DFT results

| formula | space group | case | observed | method | remark | volume [Å³ per atom] |
|---|---|---|---|---|---|---|
| CuAg9 | #12 | - | - | r2SCAN | - | 17 |
| GaIn6P2Sb5 | #160 | - | - | r2SCAN | - | 32 |
| Al5Ni3Pt2 | #12 | (001)-plane biaxial strain: +1.5% | - | HSE06 | - | 13 |
| Sn8PdNi | #21 | - | - | PET-OMat-S (machine-learned potential) | - | 24 |
| Au4NbTa7 | #107 | - | - | r2SCAN | - | 18 |
| Sr2PdGa3 | P-6m2 | - | - | PET-MAD-S 1.6 (machine-learned potential) | - | 25 |
| antiperovskite Ca3SnO | Pm-3m | +1.5% biaxial strain in the (110) plane | unstrained Ca3SnO (Pm-3m): volume 22.59 Å³/atom (diffraction) | r2SCAN | - | 23 |
| Sr2SnO4 | P21/c | +1.6% uniaxial strain along [010] | - | SevenNet-0 (machine-learned potential) | - | 17 |
| Sn4SiC3 | R3m | - | - | PBEsol | - | 17 |
| HgMgBa2As4 | #119 | - | - | PBEsol | - | 26 |
| V2Re7 | P-3m1 | -0.8% biaxial strain in the (0001) plane | - | r2SCAN | - | 14 |
| Sr4Li4As3P | #6 | under 1 GPa | - | r2SCAN | doubtful: the cell isn't fully relaxed | 22 |